First-principles data

AgScS2 (space group P3m1) was studied in B3LYP (remark: without LO-TO splitting), where its ω$_{max}$(Γ) equals 342 cm^-1.

Within HSE06+D3, CO$_2$ (carbon dioxide) (space group No. 136) (pressurized to 4 GPa) (remark: without LO-TO splitting) is found to have an ω$_{max}$(Γ) of 2443 cm^-1. Measurements on CO2 (alpha-CO2 (cubic), Pa-3) find a highest zone-centre phonon of 2344 cm⁻¹ (film, 65 K, infrared transmission spectroscopy).

Within GGA-PBEsol, TaPd3 (space group Pmmn) (remark: without LO-TO splitting) is found to have an ω$_{max}$(Γ) of 229 cm^-1.

Within EAM (force field), Ni$_2$AgPt$_4$ (space group No. 44) (remark: without LO-TO splitting) is found to have an ω$_{max}$(Γ) of 222 cm^-1.

LiAgSi$_2$ (space group No. 187) was studied in r²SCAN (remark: without LO-TO splitting), where its ω$_{max}$(Γ) equals 682 cm^-1.

WFe$_2$Zn (space group No. 123) was studied in PET-OMat-S (machine-learned potential) (remark: doubtful: it relaxed to a cell whose proportions differ from the given one's by over 8%; without LO-TO splitting), where its ω$_{max}$(Γ) equals 258 cm^-1.

Ag$_5$Sn (space group No. 155) was studied in AM05 (remark: without LO-TO splitting), where its ω$_{max}$(Γ) equals 180 cm^-1.

Within r²SCAN, YLuBi$_2$ (space group No. 123) (remark: without LO-TO splitting) is found to have an ω$_{max}$(Γ) of 152 cm^-1.

Mg$_5$Zr$_4$ (space group No. 139) was studied in EAM (force field) (remark: without LO-TO splitting), where its ω$_{max}$(Γ) equals 286 cm^-1.

Within EAM (force field), PtNi$_5$ (space group No. 189) (remark: without LO-TO splitting) is found to have an ω$_{max}$(Γ) of 304 cm^-1.

MgTaIr2 (space group P4/mmm) was studied in PBEsol+SOC (remark: without LO-TO splitting), where its ω$_{max}$(Γ) equals 350 cm^-1.

Within PET-OMat-S (machine-learned potential), Ta$_3$Nb$_4$Rh$_6$ (space group No. 166) (remark: without LO-TO splitting) is found to have an ω$_{max}$(Γ) of 312 cm^-1.

UBC (space group Cmcm) (+2.4% biaxial strain in the (001) plane, other dimensions held) was studied in GGA-PBEsol (remark: without LO-TO splitting), where its ω$_{max}$(Γ) equals 912 cm^-1.

HfPd$_2$O$_6$ (space group No. 162) was studied in MACE-MPA-0+D3(BJ) (machine-learned potential) (remark: without LO-TO splitting), where its ω$_{max}$(Γ) equals 701 cm^-1.

Within PET-OMAD-S (machine-learned potential), Hf3NbCN2 (space group Imm2) (remark: without LO-TO splitting) is found to have an ω$_{max}$(Γ) of 607 cm^-1.

BaRu$_2$AsP (space group No. 107) was studied in HSE12s (remark: without LO-TO splitting), where its ω$_{max}$(Γ) equals 377 cm^-1.

HfNbMnFe (space group No. 216) was studied in SG4 (remark: without LO-TO splitting), where its ω$_{max}$(Γ) equals 256 cm^-1.

Within PET-OMat-S (machine-learned potential), CaAlBSnO$_6$ (space group No. 146) (remark: without LO-TO splitting) is found to have an ω$_{max}$(Γ) of 1079 cm^-1.

SrAu$_4$Bi$_4$ (space group No. 87) was studied in r²SCAN (remark: without LO-TO splitting), where its ω$_{max}$(Γ) equals 143 cm^-1.

Cr2Hf2C3 (space group R3m) was studied in PET-OMat-S (machine-learned potential) (remark: without LO-TO splitting), where its ω$_{max}$(Γ) equals 655 cm^-1.

ZnHgSSe (space group P3m1) (-1.5% biaxial strain in the (10-10) plane) was studied in GGA-PBEsol (remark: without LO-TO splitting), where its ω$_{max}$(Γ) equals 305 cm^-1.

Ca$_2$CN$_2$H$_2$ (space group No. 164) was studied in rev-vdW-DF2 (remark: without LO-TO splitting), where its ω$_{max}$(Γ) equals 2106 cm^-1.

lithium aluminum selenide (space group I4/mcm) was studied in GGA-PBEsol (remark: without LO-TO splitting), where its ω$_{max}$(Γ) equals 403 cm^-1.

Within GGA-PBEsol, CdSiO$_3$ (cadmium metasilicate) (space group No. 14) (uniaxially strained by -1% along [010]) (remark: without LO-TO splitting) is found to have an ω$_{max}$(Γ) of 1117 cm^-1.

PbB2Te4 (space group I422) was studied in WC (remark: without LO-TO splitting), where its ω$_{max}$(Γ) equals 628 cm^-1.

Within PET-OMat-S (machine-learned potential), Hg$_3$SnSe$_2$Te$_2$ (space group No. 99) (remark: doubtful: it relaxed to a cell whose proportions differ from the given one's by over 8%; without LO-TO splitting) is found to have an ω$_{max}$(Γ) of 163 cm^-1.

Bi2S2Se (space group R-3m) was studied in rev-vdW-DF2 (remark: without LO-TO splitting), where its ω$_{max}$(Γ) equals 248 cm^-1.

Within MACE-MPA-0 (machine-learned potential), Cu6Sn (space group R-3m) (remark: without LO-TO splitting) is found to have an ω$_{max}$(Γ) of 203 cm^-1.

TaCoNi$_2$ (space group No. 123) was studied in GGA-PBEsol (remark: without LO-TO splitting), where its ω$_{max}$(Γ) equals 265 cm^-1.

ZnMnGe (space group P4/nmm) was studied in r²SCAN (remark: not the ground state; doubtful; without LO-TO splitting), where its ω$_{max}$(Γ) equals 253 cm^-1.

CuInSb (space group I4mm) was studied in GGA-PBEsol (remark: without LO-TO splitting), where its ω$_{max}$(Γ) equals 123 cm^-1.

Within PET-OMat-S (machine-learned potential), Rh$_2$Ni (space group No. 164) (remark: without LO-TO splitting) is found to have an ω$_{max}$(Γ) of 252 cm^-1.